hybrid DFT (HSE06) run on CeOTe (F-43m) finished: calculated bandgap = 1.49 eV
AM05 run on Zr3Mn3Sn2 (P-6m2) finished: electronic density of states near the Fermi level (within about 0.2 eV) = 0.978 states/eV per atom, spin polarization near E_F = -15.10 %, maximum local spin moment = 3.135 μB
DFT (LDA) run on PdCu2Sn (P-6m2) finished: electronic density of states near the Fermi level (within about 0.2 eV) = 0.445 states/eV per atom, average band velocity magnitude at E_F = 7.671 10⁵ m/s
WC run on ordered CdSnS1.5Te0.5 (Pmmm), at 3 GPa finished: electronic density of states near the Fermi level (within about 0.2 eV) = 0.193 states/eV per atom
PET-OMAD-S (machine-learned potential) run on ordered Ta0.5Nb0.5C (P-6m2) finished: minimum optical phonon frequency ω_min at the Γ point (imaginary modes negative) = 100.8 1/cm
GFN1-xTB (tight binding) run on carborundum (R-3m), +1.6% axial strain in the [11-20] direction finished: atomic volume = 11.8 A^3/atom; vs experimental value: unstrained SiC (24-layer polytype, R3m): volume = 10.37 Å³/atom (diffraction)
PET-MAD-S 1.6 (machine-learned potential) run on ordered W0.5Mo0.5 (Cmmm) finished: energy relative to the Imma phase = 1.99 meV atom⁻¹
GW (G0W0 from PBEsol) run on Li2ZrTeO6 (R3), +1.6% (0001) biaxial strain finished: calculated bandgap = 4.76 eV; vs experimental value: unstrained Li2ZrTeO6 (R3): optical gap = 4.06 eV (at an unstated temperature)
PBE+D3(BJ) run on Ca2Pb3Sn3 (P-4m2) (remark: doubtful) finished: electronic density of states near the Fermi level (within about 0.2 eV) = 0.426 states/eV per atom
PBE+D3(BJ) run on tin(II) oxide (Pmn21) finished: ΔE_f = -1.23 eV per atom; vs experimental value: SnO (P4/nmm): formation enthalpy = -281 kJ/mol (298 K)
DFT (PBEsol) run on silicon(IV) oxide (C2221), (100) in-plane biaxial strain of -4.5%, no out-of-plane cell relaxation (remark: doubtful) finished: hole effective mass m_h* harmonically averaged over directions = 2.306 mₑ
DFT (r2SCAN) run on Al3SbAs2 (P3m1), +6.75% shear deformation between [11-20] and [1-100] finished: calculated minimum direct band gap = 0.800 eV
SevenNet-l3i5 (machine-learned potential) run on lanthanum aluminium oxide (Imma) finished: atomic volume = 11.1 A^3/atom; vs experimental value: LaAlO3 (Pm-3m): volume = 11.08 Å³/atom (diffraction)
PET-OMat-S (machine-learned potential) run on TiIrGe2 (Pmn21) finished: minimum optical phonon frequency ω_min at the Γ point (imaginary modes negative) = 67.85 1/cm
SevenNet-l3i5 (machine-learned potential) run on ordered BaZr0.5Ti0.5O3 (P4/mmm), -0.8% axial strain in the [110] direction finished: strain energy = 0.668 meV atom⁻¹, σ (uniaxial, tension positive) = -1.871 GPa
DFT (PBE) run on Sc2GaN3 (P-3m1), in the Sc2AlN3 lattice finished: G_VRH = 127.0 GPa, Young's modulus E in the Hill approximation = 322.9 GPa, c11 = 451.7 GPa, c12 = 149.6 GPa, c13 = 115.6 GPa